Calculated properties

crystal, symmetry, system, functional, V/N [A^3/atom], measured
ThRh2B2C, I4/mmm, -, r2SCAN meta-GGA, 12.7, -
Mg-In compound MgIn, R-3m, -, r2SCAN meta-GGA, 23.3, MgIn (P4/mmm): volume 23.03 Å³/atom (diffraction)
O3SZr2, P4/nmm, -, DFT (PBE), 12.5, -
La-Ru-Sn compound LaRuSn2, Cmcm, -, DFT (PBE), 23.8, -
iron diiodide, C2/m, -, r2SCAN+U+rVV10, 32.3, -
CaCeF6 (calcium cerium fluoride), P4_2/m, -, r2SCAN meta-GGA, 14.2, -
PrZnH (praseodymium zinc hydride), P4/mmm, -, r2SCAN meta-GGA, 17.0, -
YIr3, R-3m, -, DFT (PBE), 17.8, -
Cs2RbLaF6 (cesium rubidium lanthanum fluoride), Fm-3m, -, DFT (PBE), 25.7, -
Sc6Hg2B (scandium mercury boride), P-3m1, -, r2SCAN meta-GGA, 20.8, -
ordered CrTa0.5Nb0.5O4, P2, -, r2SCAN meta-GGA, 10.7, -
Pa2VO6 (protactinium vanadium oxide), C2/c, -, r2SCAN+rVV10, 12.3, -
Ti-Mo-Au compound Ti2MoAu, Fm-3m, -, r2SCAN meta-GGA, 16.0, -
RbErS2 (rubidium erbium sulfide), R-3m, -, r2SCAN+rVV10, 26.3, "volume 26.67 Å³/atom (293 K, diffraction)"
FO2RbTi, Pmm2, -, r2SCAN meta-GGA, 15.8, -
BiAsI3Br3, P-1, -, r2SCAN+D4, 38.4, -
Mn3O5 (manganese oxide), Cmcm, -, r2SCAN+U, 11.1, -
SrAlSnH (strontium aluminum tin hydride), P3m1, -, r2SCAN meta-GGA, 22.4, -
Y6NiCl10, P-1, -, r2SCAN+rVV10, 26.7, -
K2O, P42/mnm, -, DFT (PBE), 26.8, K2O (Fm-3m): volume 22.22 Å³/atom (diffraction)
MoSeTe, P2_1/m, -, r2SCAN+D4, 24.1, -
LiCo3FeS5 (lithium cobalt iron sulfide), P1, -, r2SCANh, 19.1, -
Ba-Tl-In compound Ba2TlIn, Fm-3m, -, r2SCAN meta-GGA, 38.8, -
tungsten(IV) telluride, Pmn2_1, -, r2SCAN+rVV10, 26.3, -
indium thiobromide, P2_1/c, -, r2SCAN meta-GGA, 28.6, -
CrTiO4 (chromium titanium oxide), I4_1md, -, r2SCAN meta-GGA, 9.9, -
C36 Laves phase MgNi2, -, -, r2SCAN meta-GGA, 12.8, volume 13.29 Å³/atom (diffraction)
TiVBr4F2, P2/c, -, r2SCAN+U+rVV10, 23.0, -
KCuMoS4 (potassium copper molybdenum sulfide), I-4, -, r2SCAN+rVV10, 23.8, -
PbCdSe2 (lead cadmium selenide), P3m1, no spin, r2SCAN+rVV10, 29.4, -
FO7Ta3, Cmm2, -, r2SCAN meta-GGA, 12.1, -
strontium monofluoride, P4/mmm, -, DFT (PBE), 23.0, -